{"formula": "IrSnTe", "sg": "No. 14", "case": "biaxial ε∥ = -3%, (001) plane", "xc": "HISS+SOC", "theoretical band gap [eV]": 0.70}
{"formula": "YPt2Al3", "sg": "No. 191", "xc": "GGA-PBEsol", "elastic constant C33 [GPa]": 310.2, "elastic constant C44 [GPa]": 76.91, "Poisson's ratio (Hill average)": 0.276, "longitudinal speed of sound in a polycrystal [km/s]": 5.161, "transverse speed of sound in a polycrystal [km/s]": 2.873, "elastic Debye temperature [K]": 368.8}
{"formula": "Cu2ZnSiS2Se2", "sg": "Fmm2", "case": "at 2 GPa", "xc": "HSE", "volume [Å³ per atom]": 19.3}
{"formula": "AuCu4", "sg": "No. 87", "xc": "HISS", "density of states within about 0.2 eV of the Fermi level [states/eV per atom]": 0.217}
{"formula": "Ca2HfZrSbP3", "sg": "No. 6", "xc": "GGA-PBEsol", "volume [Å³ per atom]": 21.9}
{"formula": "CaS3", "sg": "Aea2", "case": "-2.25% biaxial strain in the (001) plane", "xc": "r2SCAN+D3(BJ)-ATM", "lowest optical phonon at the zone centre (negative if imaginary) [cm⁻¹]": 49.31}
{"formula": "LaYPt2", "sg": "No. 38", "case": "biaxial ε∥ = +0.8%, (001) plane", "xc": "r²SCAN", "longest distance from Y to its first shell of neighbours [Å]": 3.079, "strain normal to the (001) plane [%]": -0.844}
{"formula": "CaO (burnt lime)", "sg": "No. 63", "xc": "SCAN", "volume [Å³ per atom]": 14.9, "experiment": "CaO (Fm-3m): volume 13.91 Å³/atom (diffraction)"}
{"formula": "InGaBAlAs4", "sg": "No. 6", "xc": "PET-OMAD-S (machine-learned potential)", "volume [Å³ per atom]": 21.6}
{"formula": "Rb2ZnCl2Br2", "sg": "No. 139", "xc": "GGA-PBEsol", "bulk modulus [GPa]": 20}
{"formula": "TaNbW3", "sg": "No. 107", "xc": "GGA-PBEsol", "elastic constant C33 [GPa]": 440.2, "elastic constant C44 [GPa]": 97.82, "Drude plasma energy (mean over directions) [eV]": 7.213, "Drude plasma energy (in the basal plane) [eV]": 7.561, "Drude plasma energy (along c) [eV]": 6.461, "resistivity times mean free path, ρλ (mean over directions) [10⁻¹⁶ Ω m²]": 8.220}
{"formula": "Sc4Zn3AgSn4", "sg": "No. 44", "xc": "GGA-PBEsol", "volume [Å³ per atom]": 19.6}
{"formula": "Hf3ZrO8", "sg": "P-43m", "xc": "PET-OMat-S (machine-learned potential)", "volume [Å³ per atom]": 11.1}
{"formula": "calcite (calcium carbonate)", "case": "biaxial ε∥ = +2.25%, (10-10) plane", "xc": "GW (G₀W₀@HSE06)", "theoretical smallest direct gap [eV]": 8.882}
{"formula": "Zr3AlC2N2", "sg": "No. 156", "xc": "HISS+SOC", "theoretical band gap [eV]": 0.00}
{"formula": "V2Ir3Al", "sg": "No. 123", "xc": "HSE", "volume [Å³ per atom]": 13.4}
{"formula": "K2BaSnI6", "sg": "No. 146", "xc": "HSE", "remark": "without LO-TO splitting", "highest zone-center phonon frequency [cm⁻¹]": 105}
{"formula": "BaNiF6 (barium hexafluoronickelate(IV))", "sg": "No. 166", "case": "[1-100] axis strained uniaxially by -1%", "xc": "GGA-PBEsol", "lowest optical phonon at the zone centre (negative if imaginary) [cm⁻¹]": -38.01, "mean electronic relative permittivity": 3.195, "long-wavelength refractive index (mean over directions)": 1.787}
{"formula": "P2Te5", "sg": "Fdd2", "xc": "DFT-LDA", "theoretical band gap [eV]": 0.23}
{"formula": "In4AlSb5", "sg": "No. 160", "xc": "PET-OMAD-S (machine-learned potential)", "volume [Å³ per atom]": 33.5}
{"formula": "Cu2SiSe2Te", "sg": "Imm2", "xc": "optB88-vdW", "volume [Å³ per atom]": 23.6}
{"formula": "CoIn2", "sg": "No. 123", "xc": "r²SCAN", "volume [Å³ per atom]": 19.2, "experiment": "CoIn2 (Fddd): volume 18.46 Å³/atom (diffraction)"}
{"formula": "MgGeAs2 (magnesium germanium diarsenide)", "sg": "No. 122", "case": "2 GPa", "xc": "GW (G₀W₀@HSE06)", "theoretical smallest direct gap [eV]": 1.967}
{"formula": "Cd2HgZn3S6", "sg": "P3m1", "case": "+2% biaxial strain in the (10-10) plane, other dimensions held", "xc": "GGA-PBEsol", "remark": "without LO-TO splitting", "highest zone-center phonon frequency [cm⁻¹]": 316}
{"formula": "NbTaRuC", "sg": "No. 187", "xc": "GGA-PBEsol", "formation energy [eV per atom]": -0.41}
{"formula": "NbP2 (niobium diphosphide)", "sg": "No. 12", "case": "biaxial ε∥ = -0.5%, (001) plane", "xc": "r²SCAN", "longest distance from P to its first shell of neighbours [Å]": 2.877, "strain normal to the (001) plane [%]": 0.347}
{"formula": "MoZr2Se3Te3", "sg": "No. 8", "xc": "DFT-LDA", "remark": "not the ground state", "net magnetic moment [μB per atom]": 0.13}
{"formula": "Sc4Zn3Ga", "sg": "No. 166", "xc": "GGA-PBEsol", "remark": "without LO-TO splitting", "highest zone-center phonon frequency [cm⁻¹]": 231}
{"formula": "Hf2InN", "sg": "No. 194", "case": "(11-20) biaxial strain, ε∥ = +3%, ε⊥ = 0", "xc": "HSE", "remark": "without LO-TO splitting", "highest zone-center phonon frequency [cm⁻¹]": 519}
{"formula": "Pt3Cu2Ge", "sg": "No. 65", "xc": "DFT-LDA", "theoretical band gap [eV]": 0.00}
{"formula": "cubic zirconium(III) nitride", "case": "biaxial ε∥ = +1.6%, (110) plane", "xc": "HSE", "theoretical band gap [eV]": 0.00, "experiment": "unstrained ZrN (Fm-3m): band gap 0 eV (a metal, no gap)"}
{"formula": "Mg2HgPb", "sg": "No. 225", "xc": "r²SCAN", "formation energy [eV per atom]": -0.14}